monoclinic BiS$_2$ [No. 12], under biaxial strain of +1% in the (001) plane by PBE+D3(BJ) → volume per atom 23.5 Å³ per atom
trigonal ZrTi$_2$N$_3$ [No. 164], under biaxial strain of +3% in the (0001) plane by DFT (PBEsol) → lattice strain Δd/d$_0$ of the (0001) planes -2.267 %
alpha-LiBi, +2.4% uniaxial strain parallel to [100] by r2SCAN meta-GGA (remark: doubtful: the k-mesh, or the interpolation on it, may be too coarse; without LO-TO splitting) → highest optical phonon frequency at Γ 245 cm-1
3R-CuAlO$_2$, under biaxial strain of -2.4% in the (0001) plane by DFT (PBE) (remark: without LO-TO splitting) → highest optical phonon frequency at Γ 746 cm-1; vs experimental value: unstrained CuAlO2 (rhombohedral delafossite, R-3m): highest zone-centre phonon 767.2 cm⁻¹ (Raman spectroscopy)
Pt [Fm-3m], at 1.5 GPa by DFT (PBE) → electronic density of states near the Fermi level (within about 0.2 eV) 1.854 states/eV per atom, average v$_F$ 4.168 10⁵ m/s, ħω_p (directional average) 8.555 eV, ρ × λ (directional average) 3.566 10⁻¹⁶ Ω m²; vs experimental value: Pt (Fm-3m) at ambient pressure: plasma energy 5.1 eV
anatase-type ZrO2 [I41/amd] by HSE06@PBE → theoretical direct band gap 6.170 eV; vs experimental value: ZrO2 (monoclinic, P21/c): smallest direct gap 5.3 eV (electron energy loss spectroscopy)
anatase-type IrO$_2$ by DFT (PBEsol) → aggregate shear-wave velocity V$_S$ 2.777 km s⁻¹, θ$_D$ from elastic constants 404.8 K
rhombohedral Ag$_2$Mg$_2$CO [No. 160] by DFT (PBEsol) → electronic density of states near the Fermi level (within about 0.2 eV) 0.284 states/eV per atom
cubic CTiO$_4$ [No. 216] by DFT (PBE) → polycrystalline shear modulus in the Voigt-Reuss-Hill approximation 34.38 GPa, modulus of elasticity (Hill average) 94.88 GPa, elastic stiffness coefficient c$_{11}$ 161.0 GPa, elastic stiffness coefficient c$_{12}$ 116.9 GPa, elastic stiffness coefficient c$_{44}$ 46.33 GPa
orthorhombic B$_4$N$_3$Sb [No. 25] by r²SCAN+D3(BJ) (remark: doubtful: it includes the strain energy of another functional's geometry) → enthalpy of formation 0.06 eV/atom
trigonal AlScO$_3$ [No. 156] by PBE+D3(BJ) → theoretical E$_{gap}$ 3.58 eV
TaWC2 [Fd-3m] by DFT (PBEsol) (remark: doubtful) → electronic density of states near the Fermi level (within about 0.4 eV) 0.403 states/eV per atom
Hf$_2$InC MAX phase, (0001) biaxial strain, ε$_∥$ = +4.5%, ε$_⊥$ = 0 by DFT (PBE) → mean nearest-neighbour distance 2.556 angstrom, minimum first-shell distance around C 2.332 angstrom, maximum distance from C to its first-shell neighbors 2.332 angstrom
NiVSbO6 [Cc] by DFT (PBEsol) (remark: not the ground state) → maximum local spin moment 1.441 Bohr magnetons
α-quartz SiO2 [P3221] by HSE06 hybrid DFT → theoretical direct band gap 8.040 eV; vs experimental value: SiO2 (P42/mnm): optical gap 8.75 eV (single crystal, 290 K, optical absorption threshold)
hexagonal Ni$_3$Sb [No. 194] by DFT (PBEsol) → D$_{calc}$ 9.936 g cm⁻³, mean nearest-neighbour distance 2.558 angstrom, cell parameter a 5.223 angstrom, unit cell dimension c 4.214 angstrom, average Sb-site bond length (12 nearest neighbors) 2.613 angstrom
trigonal ordered In$_{0.5}$Ga$_{0.5}$N [No. 156], (11$\bar{2}$0) biaxial strain, ε$_∥$ = +3%, ε$_⊥$ = 0 by r2SCAN meta-GGA → effective mass of electrons 0.05 m0
orthorhombic PbCd$_2$SeTe$_2$ [No. 44], P = 2 GPa by r2SCAN meta-GGA → cell parameter a 4.475 angstrom, lattice parameter b 4.684 angstrom, unit cell dimension c 20.07 angstrom, D$_{calc}$ 6.048 g cm⁻³, mean nearest-neighbour distance 2.768 angstrom, minimum first-shell distance around Se 2.655 angstrom
orthorhombic ordered Sc$_{0.75}$Al$_{0.25}$N [No. 65] by HSEsol → theoretical direct band gap 1.221 eV
monoclinic ordered W$_{0.5}$Mo$_{0.5}$N [No. 12] by MACE-MPA-0 (machine-learned potential) → softest optical mode frequency at q = 0 (negative if unstable) 114.2 cm-1
trigonal BaAlSiH [No. 156], under biaxial strain of +3% in the (10$\bar{1}$0) plane by DFT (PBEsol) → strain energy E$_s$ 10.83 meV/atom, mean in-plane normal stress in the tension-positive convention 2.847 GPa
orthorhombic Ti$_2$HfMoSi$_4$ [No. 25], P = 2 GPa by DFT (PBE) (remark: doubtful) → lattice parameter b 7.510 angstrom, unit cell dimension c 4.538 angstrom, minimum first-shell distance around Si 2.555 angstrom, maximum distance from Si to its first-shell neighbors 3.107 angstrom
tetragonal YSc$_2$In$_3$N$_6$ [No. 107] by DFT-LDA (remark: doubtful: it includes the strain energy of another functional's geometry) → enthalpy of formation -1.12 eV/atom
cubic PtAu [No. 221] by DFT (PBEsol) → bulk modulus B 224 GPa